SrY2Si3O10 (space group P-1, no. 2); r²SCAN; total magnetic moment per atom: 0.00 Bohr magnetons per atom
spinel CoCr2O4(100); RPBE; E_ads(O) from RPBE: 0.49 eV; RPBE Ead(CO): -1.43 eV; RPBE adsorption energy of O relative to that of CO: 1.92 eV
NaTaN2 (space group R3, no. 146); HSE; computed VBM–CBM gap: 3.34 eV
AgAuAl2O4(10-14) (space group R-3m, no. 166); r²SCAN; surface energy γ: 1.00 J/m²
Rh3In5GaTe (space group Fmm2, no. 42); RPBE (remark: +0.38 eV and −0.02 eV on other faces); E_ads(O) from RPBE: 0.76 eV
Ti2Rh6B (space group Fm-3m); r²SCAN; shear modulus G: 121 GPa; Young's modulus E: 312 GPa
Bi16MoSb15Te47I (space group Cm, no. 8); r2SCAN+rVV10; cell volume per atom: 33.9 Å3/atom
CrB2 (space group Pbam, no. 55); r²SCAN; maximum atomic magnetic moment μ_max: 2.77 Bohr magnetons; saturation magnetic polarisation Js: 0.00 T; magnitude of the spin polarisation P at the Fermi energy: 0.00 %; vs experiment: CrB2 (hexagonal C32 (AlB2-type), P6/mmm): ordered moment 0.5 μB (single crystal, for Cr, neutron scattering)